First-principles data

FrNpS2 (P63/mmc) / r2SCAN+rVV10 / volume: 31.1 Å³/atom
SrYCuTe2Se (Cmcm) / r2SCAN+rVV10 / volume: 27.2 Å³/atom
YNiP2 (P4/nmm) / r2SCAN / volume: 16.4 Å³/atom
Tl3Pu3TiS8 (R-3m) / r2SCAN+rVV10 / volume: 26.9 Å³/atom
La8As4PS3 (R-3m) / r2SCAN+rVV10 / volume: 27.6 Å³/atom
CrSb2S4Br (C2/m) / r2SCAN+rVV10 / volume: 22.8 Å³/atom
Bi2O3 (bismuth(III) oxide) (Pm) / r2SCAN / volume: 17.4 Å³/atom; vs experiment: Bi2O3 (P-421c): volume = 16.91 Å³/atom (diffraction)
BaNi2Zn9 (I41/amd) / r2SCAN / volume: 15.8 Å³/atom
Ac2Zn6Si3 (P-62m) / r2SCAN / volume: 19.7 Å³/atom
VRh2Pt6 (C2/m) / r2SCAN / volume: 14.7 Å³/atom
LuCoI (P-3m1) / r2SCAN+rVV10 / volume: 25.2 Å³/atom
C36H26S4 (P-1) / r2SCAN+rVV10 / volume: 9.9 Å³/atom